Li$_{5}$BiO (space group F$\bar{4}$3m, #216), at 8 GPa; PBEsol; volume: 13.7 Å³/atom
PbMg$_{3}$S$_{4}$ (space group R3m, #160), at 2 GPa; r2SCAN (remark: doubtful); hole mass (harmonic mean over directions): 2.161 m_e
WMoS$_{4}$ (space group P$\bar{6}$m2, #187); LDA; calculated band gap: 0.74 eV [measured: WMoS4 (alloy, P63/mmc): band gap = 1.4 eV (photoluminescence at ambient conditions)]
RuCoSi$_{4}$ (space group R$\bar{3}$m, #166); MACE-MPA-0 (machine-learned potential); elastic constant C11: 197.9 GPa; elastic constant C12: 142.5 GPa; elastic constant C13: 149.4 GPa; elastic constant C33: 218.6 GPa; elastic constant C44: 30.07 GPa
Ba$_{2}$ZnN$_{2}$ (space group I4/mmm, #139); r2SCAN; calculated smallest direct gap: 0.682 eV
PtAgCuAl (space group Pmmm, #47); PBEsol; density of states within about 0.2 eV of the Fermi level: 0.373 states/eV per atom; mean Fermi velocity: 7.050 10⁵ m/s
TaW$_{7}$N$_{8}$ (space group Fmm2, #42); PBEsol; density of states within about 0.4 eV of the Fermi level: 0.468 states/eV per atom
Sr$_{2}$HfTaO$_{6}$ (space group I4/m, #87); r2SCAN; calculated band gap: 0.00 eV
Sr$_{3}$Ga$_{2}$O$_{5}$Cl$_{2}$ (space group I4/mmm, #139); r2SCAN+D3(BJ); electron effective mass: 0.35 m_e
Pb$_{5}$SeTe$_{4}$ (space group R$\bar{3}$m, #166), -1.5% uniaxial strain along [11-20]; MACE-MPA-0 (machine-learned potential); energy relative to the unstrained cell: 1.012 meV/atom; uniaxial stress, positive in tension: -0.627 GPa
La2YLuO6 (space group P3m1); AM05; hole mass (harmonic mean over directions): 1.095 m_e
BaLa$_{2}$MnO$_{5}$ (space group I4/mcm, #140); PBE+U; volume: 16.0 Å³/atom
RuPd$_{3}$ (space group P$\bar{6}$m2, #187), at 2 GPa; PBEsol; density of states at the Fermi level: 1.488 states/eV per atom
K$_{3}$BaSe$_{2}$I (space group P4/mmm, #123); PBEsol; formation energy: -1.36 eV/atom
3R-tantalum(IV) selenide, started as R3m (form 1); PBE+D3(BJ); resistivity times mean free path, ρλ (in the basal plane): 11.97 10⁻¹⁶ Ω m²; resistivity times mean free path, ρλ (along c): 120.4 10⁻¹⁶ Ω m²; energy relative to the trigonal prismatic (2H) structure: -5.43 meV/atom
PtSeTe (space group P3m1, #156), +2% uniaxial strain along [1-100], other dimensions held; PBE+D3(BJ); calculated band gap: 0.00 eV